{"formula": "antiperovskite CCo3Mg", "xc": "DFT-PBEsol", "volume [Å³/atom]": 10.4}
{"formula": "Cu3HgMnO6Sb", "sg": "#5", "xc": "r2SCAN+U", "volume [Å³/atom]": 13.3}
{"formula": "FeO", "sg": "P42/mmc", "xc": "r2SCAN+U", "volume [Å³/atom]": 12.3, "observed": "FeO (R-3m): volume = 10.05 Å³/atom (10 K, diffraction)"}
{"formula": "Li22Co11O20F4", "sg": "C2", "xc": "r2SCAN+U", "volume [Å³/atom]": 9.0}
{"formula": "GaGe3N5", "sg": "#176", "xc": "DFT (r2SCAN)", "volume [Å³/atom]": 12.0}
{"formula": "Fe2O6U", "sg": "#162", "xc": "DFT (r2SCAN)", "volume [Å³/atom]": 11.4}
{"formula": "Mn3MoNbP5", "sg": "#160", "xc": "r2SCAN+rVV10", "volume [Å³/atom]": 14.3}
{"formula": "ReRu2OsIr4", "sg": "Amm2", "xc": "DFT (r2SCAN)", "volume [Å³/atom]": 14.0}
{"formula": "CuSiO3", "sg": "P21/m", "xc": "r2SCAN+U", "volume [Å³/atom]": 11.4, "observed": "CuSiO3 (R-3): volume = 15.50 Å³/atom (diffraction)"}
{"formula": "AsNiSc", "sg": "#216", "xc": "DFT (r2SCAN)", "volume [Å³/atom]": 16.2}
{"formula": "O5VZn3", "sg": "#2", "xc": "r2SCAN+U", "volume [Å³/atom]": 11.9}
{"formula": "F2Ru3S5", "sg": "#148", "xc": "r2SCAN+rVV10", "volume [Å³/atom]": 14.3}
{"formula": "CuO2Sr", "sg": "#63", "xc": "r2SCAN+U", "volume [Å³/atom]": 14.3}
{"formula": "Sb4Ta3", "sg": "#220", "xc": "r2SCAN+rVV10", "volume [Å³/atom]": 21.4}
{"formula": "AlCuSn2", "sg": "#139", "xc": "DFT (r2SCAN)", "volume [Å³/atom]": 21.0}
{"formula": "Al2HfN3", "sg": "#156", "xc": "DFT (r2SCAN)", "volume [Å³/atom]": 10.9}
{"formula": "3R-ZrCl2", "sg": "R3m", "xc": "DFT (r2SCAN)", "volume [Å³/atom]": 22.6, "observed": "volume = 21.33 Å³/atom (diffraction)"}
{"formula": "V4ZnSi3", "sg": "C2/m", "xc": "DFT (r2SCAN)", "volume [Å³/atom]": 13.1}
{"formula": "Ga2O5Se", "sg": "#1", "xc": "r2SCAN+rVV10", "volume [Å³/atom]": 12.4}
{"formula": "N7O3Sc9", "sg": "#8", "xc": "DFT (r2SCAN)", "volume [Å³/atom]": 11.8}
{"formula": "Cr2Se5Sn", "sg": "#5", "xc": "r2SCAN+rVV10", "volume [Å³/atom]": 22.2}
{"formula": "FeF3 (iron(III) fluoride)", "sg": "#141", "xc": "r2SCAN+U", "volume [Å³/atom]": 13.8, "observed": "FeF3 (R-3c): volume = 12.98 Å³/atom (diffraction)"}
{"formula": "CrRe2IrPd2", "sg": "Ima2", "xc": "DFT (r2SCAN)", "volume [Å³/atom]": 14.5}
{"formula": "Mo2O5V", "sg": "#9", "xc": "r2SCAN+U", "volume [Å³/atom]": 11.6}
{"formula": "BaNi3Se4", "sg": "#2", "case": "without spin polarization", "xc": "DFT (r2SCAN)", "volume [Å³/atom]": 20.9}
{"formula": "MnSe3Zr", "sg": "#62", "xc": "r2SCAN+rVV10", "volume [Å³/atom]": 23.1}
{"formula": "MoN6Zr3", "sg": "#146", "xc": "DFT (r2SCAN)", "volume [Å³/atom]": 12.5}
{"formula": "SrSn2O5", "sg": "P212121", "xc": "DFT (r2SCAN)", "volume [Å³/atom]": 14.0}
{"formula": "InSc3Se6", "sg": "#141", "xc": "r2SCAN+rVV10", "volume [Å³/atom]": 25.9}
{"formula": "MoN2Sc", "sg": "#194", "xc": "DFT (r2SCAN)", "volume [Å³/atom]": 10.4}
{"formula": "O6SnZr2", "sg": "#150", "xc": "r2SCAN+rVV10", "volume [Å³/atom]": 12.4}
{"formula": "GeInN3Sn", "sg": "#31", "case": "without spin polarization", "xc": "r2SCAN+rVV10", "volume [Å³/atom]": 15.1}